Formula & Symmetry & Case & Method & Average volume per atom [Å3/atom] & experimental value \\
\hline
AgCl & P6_3mc, hexagonal & - & MACE-MPA-0+D3(BJ) (machine-learned potential) & 27 & AgCl (Fm-3m): volume 21.33 Å³/atom (diffraction) \\
CoCu & P-6m2 & - & MEAM (force field) & 12 & - \\
Ga2AlSb3 & I-4m2, tetragonal & (001) biaxial strain, ε = -2% & PBEsol & 28 & - \\
LiCH3O3 & Pna2_1, orthorhombic & at p = 1 GPa & PET-OMat-S+D3(BJ) (machine-learned potential) & 9 & - \\
ordered InTe0.5S0.5 & Ima2, orthorhombic & (001) biaxial strain, ε = +2.4% & PBEsol & 29 & - \\
Zr8O13 & R-3, rhombohedral & - & vdW-DF2 & 15 & - \\
alpha-quartz SiO2 & P3_221, trigonal & (0001) biaxial strain, ε = -2.4% & PBEsol & 12 & unstrained SiO2 (P3221): volume 12.55 Å³/atom (diffraction) \\
Ba2TiPbO6 & P4/mmm, tetragonal & at p = 10 GPa & revPBE & 14 & - \\
Ta2WRu9 & P4/mmm & -1% biaxial strain in the (001) plane & PBEsol & 14 & - \\
AlN & F-43m, cubic & - & LAK & 11 & AlN (P63mc): volume 10.43 Å³/atom (diffraction) \\
PtNiGeSi & Pm, monoclinic & at p = 7.5 GPa & PET-OMat-S (machine-learned potential) & 14 & - \\
ordered Ga0.5Al1.5S3 & R3, rhombohedral & - & PET-OMat-S (machine-learned potential) & 18 & - \\